Calculated properties

[DFT (PBEsol)] AlGaInScN4 (P1, triclinic), ordered P1 structure with 56% unlike-atom pairs (remark: doubtful: it includes the strain energy of another functional's geometry): energy relative to the Pm order = -0.855 meV/atom
[GFN1-xTB (tight binding)] 2H-SiC (P63mc), -1.5% biaxial strain in the (0001) plane: volume = 11 Å³/atom [measured: unstrained SiC (P63mc): volume 10.34 Å³/atom (diffraction)]
[DFT (PBEsol)] Ge2SSe (R-3m, rhombohedral): formation energy = -0.2 eV/atom
[PBEsol0] Si3Ge2Sn (P3m1, trigonal), +2.4% biaxial strain parallel to (0001): calculated smallest direct gap = 0.996 eV
[SevenNet-0 (machine-learned potential)] AlCo2Mo (P4/mmm, tetragonal): volume = 12 Å³/atom
[DFT (PBE)] Al3Ni2Mn6Ba (P6/mmm, hexagonal): lattice constant a = 7.809 Å, lattice constant c = 3.895 Å
[DFT (PBEsol)] CuZn2As2O8 (P-1), +0.75% biaxial strain in the (010) plane: magnetic moment = 0.1 μB/atom
[DFT (PBE)] FeNaRb2Si2 (Ibam, orthorhombic): largest spin moment on one atom = 0.000 μB
[DFT (LDA)] AlGaP2 (P-4m2, tetragonal), +1% biaxial strain parallel to (001): energy relative to the unstrained cell = 1.701 meV/atom, mean in-plane stress, positive in tension = 1.339 GPa
[DFT (PBE)] V2O5 (P2/m, monoclinic), pressurized to 5 GPa: density = 3.409 g/cm³, mean distance to the nearest neighbour = 1.699 Å, shortest distance from V to another atom = 1.636 Å [measured: V2O5 (rhombic, Pmmn) at ambient pressure: density 3.357 g/cm³ (291 K)]
[PET-MAD-S 1.6 (machine-learned potential)] Ge5C3 (Pm, monoclinic): lowest optical phonon at the zone centre (negative if imaginary) = 100.2 cm⁻¹
[DFT (PBE)] rock-salt LaS, pressurized to 3 GPa: lattice constant a = 5.815 Å, density = 5.775 g/cm³, mean distance to the nearest neighbour = 2.908 Å, shortest distance from S to its first shell of neighbours = 2.908 Å, longest distance from S to its first shell of neighbours = 2.908 Å, change in volume = -3.368 % [measured: LaS (Fm-3m) at ambient pressure: a = 5.854 Å; LaS (cubic, Fm-3m) at ambient pressure: density 5.61 g/cm³ (298 K)]
[DFT (PBE)] CsGeI2Br (Pmmm), +2% uniaxial strain along [100]: lattice constant a = 4.567 Å, lattice constant b = 5.519 Å, lattice constant c = 8.162 Å, density = 4.352 g/cm³, mean distance to the nearest neighbour = 3.155 Å, shortest distance from Br to its first shell of neighbours = 2.760 Å
[DFT (PBEsol)] 4H-GeC, starting from P63mc structure 2: longitudinal speed of sound in a polycrystal = 8.112 km/s, transverse speed of sound in a polycrystal = 5.079 km/s, elastic Debye temperature = 729.9 K
[DFT (PBEsol)] SiAl7 (P4/mmm, tetragonal): volume = 16 Å³/atom
[DFT (PBE)] MnFe2 (P-3m1): lowest optical phonon at the zone centre (negative if imaginary) = 150.3 cm⁻¹
[DFT (r2SCAN)] Pd2CoSi6 (I4/mmm, tetragonal) (remark: doubtful: it includes the strain energy of another functional's geometry): formation energy = -0.3 eV/atom
[DFT (PBEsol)] cubic Mg2Ge, with the lattice vectors of Mg2Si: longitudinal speed of sound in a polycrystal = 6.037 km/s, transverse speed of sound in a polycrystal = 3.750 km/s, elastic Debye temperature = 445.6 K [measured: unstrained Mg2Ge (Fm-3m): Debye temperature 492 K (single crystal, from elastic constants)]
[r2SCAN+D3(BJ)] β-MgCl2, +1.5% biaxial strain parallel to (0001) (remark: without LO-TO splitting): highest zone-center phonon = 338 cm-1
[SevenNet-0 (machine-learned potential)] W3Nb (P4/mmm, tetragonal): formation energy = -0.1 eV/atom
[DFT (PBEsol)] VSSe, 2D sheet, with the lattice vectors of TiSSe (remark: doubtful): work function = 5.2 eV
[r2SCAN+rVV10] Hf4S2Se3Te3 (P3m1): calculated band gap = 0.0 eV
[DFT (LDA)] NiMn2AuO4 (Pmmm, orthorhombic) (remark: doubtful): formation energy = -0.8 eV/atom
[DFT (PBE)] Al: lattice constant a = 4.038 Å, density = 2.722 g/cm³, mean distance to the nearest neighbour = 2.855 Å, shortest distance from Al to its first shell of neighbours = 2.855 Å, longest distance from Al to its first shell of neighbours = 2.855 Å [measured: a = 4.049 Å (fcc, powder XRD), density 2.7 g/cm³ (cast)]
[rSCAN] ZrSiC2 (R3m, rhombohedral), uniaxial strain ε = -0.8% along [0001]: hole mass (harmonic mean over directions) = 0.783 m_e
[Tersoff (force field)] β-BeO, -1% biaxial strain parallel to (001): energy relative to the unstrained cell = 3.026 meV/atom, mean in-plane stress, positive in tension = -6.214 GPa
[PET-OMAD-S (machine-learned potential)] Sn4S2TeSe (Pm), at 6 GPa: volume = 23 Å³/atom
[rev-vdW-DF2] PbGe (R-3m, rhombohedral): formation energy = 0.2 eV/atom
[r2SCAN+rVV10] Th2N2BrCl (P21/m): electron effective mass = 0.66 m_e
[DFT (r2SCAN)] BiRuSr2O6 (P4/mmm, tetragonal): calculated band gap = 0.0 eV
[PBE+D3(BJ)] BiIn3Se2Te4 (Cm): mean distance from the In site to its 6 nearest neighbours = 2.951 Å
[DFT (PBE)] GaIn4PSb4 (Cm, monoclinic), +1% biaxial strain parallel to (010): longest distance from Sb to its first shell of neighbours = 2.909 Å, strain normal to the (010) plane = -0.596 %